First-principles data

Formula & Symmetry & Case & Method & Remark & Highest zone-center phonon [cm⁻¹] & measured \\
\hline
delta-WN & P-6m2 & - & GGA-PBE & without LO-TO splitting & 453 & - \\
LaNbO4 (lanthanum niobate) & P-4m2 & on the lattice of LuNbO4 & PET-OMAD-S (machine-learned potential) & without LO-TO splitting & 714 & LaNbO4 (C2/c): highest zone-centre phonon 803 cm⁻¹ (at room temperature, by Raman spectroscopy, on a polycrystal) \\
AlNi2W & Fm-3m & at 12 GPa & GGA-PBEsol & without LO-TO splitting & 339 & - \\
Ti2TaN3 & P-6m2 & - & MACE-MPA-0 (machine-learned potential) & without LO-TO splitting & 538 & - \\